Simulation summary

compound, symmetry, system, experiment, theory, remark, result
ordered BaSe0.25S0.75, "Pm-3m, #221", -, -, PBEsol, -, hole mass (harmonic mean over directions) 0.501 m_e; shear modulus (Hill average) 25.19 GPa; Young's modulus (Hill average) 63.66 GPa; highest zone-centre vibration of the computed cell 161.5 cm⁻¹; energy of mixing from BaS and BaSe in the Fm-3m structure 9.603 meV/atom; Poisson's ratio (Hill average) 0.264
BeZnSeTe, P3m1, -1.5% biaxial strain in the (0001) plane, -, GW (G₀W₀@PBE), -, calculated smallest direct gap 2.524 eV
InGaAlN3, "P3m1, #156", -2.4% isotropic strain within the (0001) plane, -, LAK, -, volume 12.3 Å³ per atom
GaAl2N3, I-4m2, -, "GaAl2N3 (alloy, P63mc): band gap = 4.87 eV (film, optical transmittance and reflectance)", PBEsol, -, calculated band gap 3.14 eV
Li8Se3O, "Pm-3m, #221", -, -, PBEsol, -, mean electronic relative permittivity 4.301; long-wavelength refractive index (mean over directions) 2.074; birefringence (extraordinary less ordinary index) 0.000
ordered Mg0.5Cd0.5Se, "R-3m, #166", -, -, PBEsol, -, density 5.718 g/cm³; mean distance to the nearest neighbour 2.760 Å; lattice constant a 3.929 Å; lattice constant c 19.20 Å; mean distance from the Cd site to its 6 nearest neighbours 2.809 Å
AlBNAs, "R3m, #160", -, -, PBEsol, -, lowest optical phonon at the zone centre (negative if imaginary) 151.7 cm⁻¹
LiF, Fm-3m, at 6 GPa, "LiF (NaCl structure, Fm-3m) at ambient pressure: band gap = 13.6 eV", LDA, -, calculated smallest direct gap 9.699 eV
rutile RhO2, -, -4.5% isotropic strain within the (110) plane, -, PBEsol+SOC, -, density of states within about 0.2 eV of the Fermi level 0.535 states/eV per atom
HfIr3, "Pm-3m, #221", +2.4% isotropic strain within the (001) plane, -, PET-OMAD-S (machine-learned potential), -, "energy relative to the unstrained cell 20.86 meV/atom; mean in-plane stress, positive in tension 8.797 GPa"
AgAl3, "I4/mmm, #139", -, -, PBEsol, -, resistivity at 300 K 6.4 μΩ cm
PbGeSeTe, R3m, -, -, PBEsol, without LO-TO splitting, highest zone-center phonon frequency 153 cm⁻¹
tetragonal YC2, I4/mmm, at 6 GPa, -, PBE, -, density of states within about 0.2 eV of the Fermi level 0.251 states/eV per atom; mean Fermi velocity 9.506 10⁵ m/s
MoVC2, R-3m, -, -, PET-MAD-S 1.6 (machine-learned potential), -, elastic constant C44 184.8 GPa; Poisson's ratio (Hill average) 0.266; longitudinal speed of sound in a polycrystal 7.902 km/s; transverse speed of sound in a polycrystal 4.462 km/s; elastic Debye temperature 693.8 K
CdAs2, I4122, -, "band gap = 1.0 eV (approximate value, crystalline)", B3LYP, -, calculated band gap 1.36 eV
TiSi3C4, P-4m2, +1% biaxial strain in the (001) plane, -, r2SCAN, -, calculated band gap 1.37 eV
HfC, "Fm-3m, #225", lattice parameters set to TaC values, -, PBEsol, -, electron-phonon coupling constant λ 0.137; electrons' mean free path at 300 K 36.50 nm
Li2AlZn, F-43m, 1 + 1 superlattice, -, r2SCAN, -, formation energy -0.23 eV per atom
NbCu, "P63/mmc, #194", -, -, vdW-DF2, -, lowest optical phonon at the zone centre (negative if imaginary) 121.1 cm⁻¹
rock-salt NaBr, Fm-3m, -1.5% biaxial strain in the (110) plane, unstrained NaBr (Fm-3m): volume = 26.64 Å³/atom (diffraction), SCAN, -, volume 25.5 Å³ per atom
ordered Sc0.5Ga0.5N, "P3m1, #156", +1.5% isotropic strain within the (0001) plane, -, PBE, -, calculated band gap 1.79 eV
Mo2GeSi3, P4mm, -, -, PET-MAD-S 1.6 (machine-learned potential), -, bulk modulus 182 GPa
LiYS2, "R-3m, #166", -, -, PBEsol, -, elastic constant C13 25.39 GPa; elastic constant C33 77.51 GPa; elastic constant C44 24.46 GPa; Poisson's ratio (Hill average) 0.242; longitudinal speed of sound in a polycrystal 5.328 km/s; transverse speed of sound in a polycrystal 3.107 km/s
ordered Ta0.5Nb0.5N, "P-6m2, #187", -, -, r2SCAN, without LO-TO splitting, highest zone-center phonon frequency 622 cm⁻¹